With PET-MAD-S 1.6 (machine-learned potential), we obtain for InAgBr2 [R3m] a volume per atom of 37.7 Å3/atom. With revPBE, we obtain for HfZr4N5 [I4/m] a volume per atom of 12.3 Å3/atom. Calculations on C3GeSi4 [No. 215] with PBE yield a volume per atom of 12.9 Å3/atom. With PET-OMat-S (machine-learned potential), we obtain for Au3CuSn4 [P2/m] a volume per atom of 22.8 Å3/atom. With LDA, we obtain for FeMn [No. 123] (remark: doubtful) a volume per atom of 9.9 Å3/atom. Calculations on GaAlO3 [R32] (-2.4% biaxial strain in the (11-20) plane) with MACE-MPA-0 (machine-learned potential) yield a volume per atom of 9.1 Å3/atom. Calculations on ordered In0.5Ga0.5N [No. 156] with SevenNet-0 (machine-learned potential) yield a volume per atom of 13.9 Å3/atom. Calculations on ordered Mg0.25Cd0.25Zn0.5S [No. 38] with r2SCAN yield a volume per atom of 21.7 Å3/atom. Calculations on ordered Bi2PTe2.5Se0.5 [No. 156] (+1% (10-10) biaxial strain) with optB88-vdW yield a volume per atom of 31.6 Å3/atom. With GFN1-xTB (tight binding), we obtain for WNbS2Se2 [P3m1] a volume per atom of 17.6 Å3/atom. Calculations on Mg2P2Pb [No. 115] with PET-MAD-S 1.6 (machine-learned potential) yield a volume per atom of 22.2 Å3/atom. Calculations on CsCl-type LiPd (+2% (001) biaxial strain) with r2SCAN yield a volume per atom of 13.3 Å3/atom. As measured, unstrained LiPd (Pm-3m) has a volume of 13.31 Å³/atom (diffraction). With PBEsol, we obtain for cubic O3PbZr [No. 221] (starting from the Pm-3m structure) a volume per atom of 14.2 Å3/atom. In experiments on O3PbZr (Pbam), the volume is 14.27 Å³/atom (100 K, diffraction). With PET-OMAD-S (machine-learned potential), we obtain for N2NbV [No. 156] (+0.5% (0001) biaxial strain) a volume per atom of 9.6 Å3/atom. Calculations on O2Si [No. 40] (+2% (100) biaxial strain) with WC yield a volume per atom of 16.1 Å3/atom. As measured, unstrained O2Si (P3221) has a volume of 12.55 Å³/atom (diffraction). With LDA, we obtain for ordered Ge0.25Si0.75C [No. 25] (-3% (001) biaxial strain) a volume per atom of 10.3 Å3/atom.